formula	space group	case	method	remark	result	experiment
Ga₆P₂AsSb₃	P3m1, trigonal	-	MS-B86bl	-	average volume per atom 25.3 Å³ per atom	-
TiPdAu6	C2/m	-	PET-OMAD-S (machine-learned potential)	-	average volume per atom 16.3 Å³ per atom	-
Ag₂Fe	Pnma, orthorhombic	-	MACE-MPA-0 (machine-learned potential)	-	G_VRH 30.00 GPa; VRH Young's modulus 81.40 GPa; Poisson's ratio from the Hill-averaged bulk and shear moduli 0.357; longitudinal sound velocity v_l (polycrystalline) 3.816 km s⁻¹; transverse acoustic velocity v_T in polycrystalline form 1.802 km s⁻¹; θ_D^el 238.2 K	-
BiAgSrBa	F-43m, cubic	-2% biaxial strain in the (111) plane	AM05	-	energy difference ΔE with respect to the unstrained lattice 5.569 meV per atom; average of the two in-plane principal stresses (tension taken as positive) -1.305 GPa	-
MoPt₂S₄Se₂	P-6m2, hexagonal	-	r²SCAN	doubtful: it includes the strain energy of another functional's geometry	E_form -0.11 eV/atom	-
TiMn₂CoO₆	R3, rhombohedral	-	GGA-PBEsol	-	average volume per atom 9.6 Å³ per atom	-
Pd₆S	R-3m, rhombohedral	-	mBEEF	-	near-Fermi-level density of states (DOS, window half-width ≈ 0.2 eV) 0.795 states/eV per atom	-
CdBiAsO5	P-1	-	r²SCAN	-	E_form -1.46 eV/atom	-
LiCuSnTe3	P21/m	-	GGA-PBEsol	-	E_form -0.31 eV/atom	-
Ru₂TaMg	P4/mmm, tetragonal	-	SevenNet-0 (machine-learned potential)	-	G_VRH 32.80 GPa; VRH Young's modulus 89.69 GPa; C11 223.5 GPa; C12 110.6 GPa; C13 93.22 GPa; C33 98.53 GPa	-
Ni₄ZrHf	F-43m, cubic	-	GGA-PBEsol	without LO-TO splitting	highest phonon wavenumber at q = 0 (without LO–TO splitting) 351 cm⁻¹	-
Cr₆Zr₇	R-3m, rhombohedral	-	vdW-DF2	-	near-Fermi-level density of states (DOS, window half-width ≈ 0.4 eV) 1.208 states/eV per atom	-
C28H22O2S4	P21/c	at 3 GPa	HSE06+D3(BJ)	-	calculated bandgap 1.55 eV	-
Mn2MoN	R3m	-	GGA-PBEsol	-	E_form -0.20 eV/atom	-
NiMg₂SrF₈	P2/m, monoclinic	spins up-up-down	GGA-PBEsol	-	magnetic moment per atom 0.06 μB per atom	-
tetragonal spinel V₂ZnO₄	-	at 2 GPa	HSE	-	highest spin magnetic moment among all atomic sites 1.816 Bohr magnetons	V2ZnO4 (I41/amd) at ambient pressure: ordered moment = 0.65 μB (for V, 1.8 K, neutron powder diffraction)
GaBPAs	Pmm2	-	evGW0@r2SCAN	-	calculated E_g^dir 1.171 eV	-
C₆H₁₄Fe₂N₄O₄Se₂	P-1, triclinic	-	HSE06+D3	-	calculated E_g^dir 2.439 eV; harmonic mean of the directional hole effective masses 2.470 m_0	-
MoCo2B4	Immm	-	WC	-	near-Fermi-level density of states (DOS, window half-width ≈ 0.2 eV) 0.262 states/eV per atom	-
C₂H₈FN₄O₄P	Cc, monoclinic	-1% uniaxial strain along [001]	HSE06+D3	-	calculated bandgap 6.69 eV	-
CoHfSi	Pnma, orthorhombic	+2.4% biaxial strain in the (001) plane, other dimensions held	r²SCAN	-	nearest-neighbor distance averaged over all atoms 2.473 Å; shortest Hf–neighbor distance in the first coordination shell 2.715 Å; maximum first-shell bond length around hafnium 3.390 Å	-
BiLu₂O₂	I4/mmm, tetragonal	at 16 GPa	WC	-	calculated bandgap 0.00 eV	BiLu2O2 (ThCr2Si2 type, I4/mmm) at ambient pressure: band gap = 0 eV (a metal, no gap)
Ni5S	P-1	on the lattice of Pd5S	HSE	-	calculated bandgap 0.00 eV	-
Ni₂TiHfSi₂	Amm2, orthorhombic	+1.5% biaxial strain in the (001) plane	GGA-PBEsol	-	near-Fermi-level density of states (DOS, window half-width ≈ 0.2 eV) 0.660 states/eV per atom; energy difference ΔE with respect to the unstrained lattice 4.479 meV per atom; average of the two in-plane principal stresses (tension taken as positive) 3.319 GPa	-
PtRbO₆I	P312, trigonal	-	r²SCAN	-	average volume per atom 16.6 Å³ per atom	-
Al₃Cu₂IrTi₃	P-62m, hexagonal	at 12 GPa	GGA-PBEsol	-	calculated bandgap 0.00 eV	-
Mg3La3NiPd2	P-62m	+2% biaxial strain in the (10-10) plane, other dimensions held	r²SCAN	-	near-Fermi-level density of states (DOS, window half-width ≈ 0.2 eV) 0.764 states/eV per atom; energy difference ΔE with respect to the unstrained lattice 7.757 meV per atom; average of the two in-plane principal stresses (tension taken as positive) 2.506 GPa	-
CuSO₄ (copper sulfate)	I-4, tetragonal	on the lattice of AgSO4	GGA-PBEsol	-	highest spin magnetic moment among all atomic sites 0.617 Bohr magnetons	unstrained CuSO4 (CuSO4 type, Pnma): ordered moment = 0.8 μB (for Cu, neutron diffraction)
Sc2TiNbGe2	P-4m2	-1.5% biaxial strain in the (001) plane	r²SCAN	-	a-axis length 3.854 Å; unit cell dimension c 7.417 Å; ρ_calc 5.667 g/cm3; nearest-neighbor distance averaged over all atoms 2.757 Å; shortest Sc–neighbor distance in the first coordination shell 2.793 Å; maximum first-shell bond length around scandium 2.870 Å	-
Hf4CoGa	P4/mcc	-	r²SCAN	-	E_form -0.33 eV/atom	-
In₃YC₃	P6₃/mmc, hexagonal	-	GGA-PBEsol	-	θ_D^el 447.2 K	-
Sn2Sb2Te3S2	Cm	-4.5% biaxial strain in the (100) plane	DFT-LDA	-	energy difference ΔE with respect to the unstrained lattice 45.05 meV per atom; average of the two in-plane principal stresses (tension taken as positive) -5.470 GPa	-